First-principles data

According to GLLB-SC, TlCl [Fm-3m] (+0.75% uniaxial strain along [001]) has a calculated Eg (direct) of 4.667 eV. In the lab, unstrained TlCl (CsCl structure, Pm-3m) shows a smallest direct gap of 3.41 eV (4.2 K, X6+ to X6-).
According to PBE+D3(BJ), trigonal Mo2ReS6 [P3m1] ((0001)-plane biaxial strain: +3%) has a density of states N(E) averaged over approximately EF ± 0.2 eV of 0.353 states/eV per atom, a spin polarization near EF of 15.70 %, a maximum local spin moment of 0.366 μB, a ΔE vs. the undeformed cell of 15.72 meV per atom and a mean in-plane stress σ∥ (positive = tensile) of 5.027 GPa.
At the LDA level, tetragonal LaSiGeNbO8 [I-4m2] shows an a-axis length of 6.860 Å, a c-axis length of 6.056 Å, a volumetric mass density of 5.367 g/cc and an average nearest-neighbor distance of 1.773 Å.
At the GFN1-xTB (tight binding) level, alpha-Si3N4 shows a calculated electronic band gap of 4.78 eV. Experimentally, it has an optical gap of 5.6 eV (powder, diffuse reflectance edge).
According to PBE, rhombohedral CoNiSi4 [R-3m] has a density of states N(E) averaged over approximately EF ± 0.4 eV of 0.200 states/eV per atom.
At the PBE+D3(BJ) level, triclinic SiO2 [P1] shows a calculated Eg (direct) of 5.733 eV. Experiment gives SiO2 (P42/mnm) an optical gap of 8.75 eV (single crystal, 290 K, optical absorption threshold).
According to GFN1-xTB (tight binding), tetragonal In6ScBN8 [P-42m] (remark: without LO-TO splitting) has a highest Γ-point phonon frequency of 695 cm⁻¹.
At the r2SCAN level, TiGeO4 [Cmmm] shows a cell volume per atom of 9.9 Å³/atom.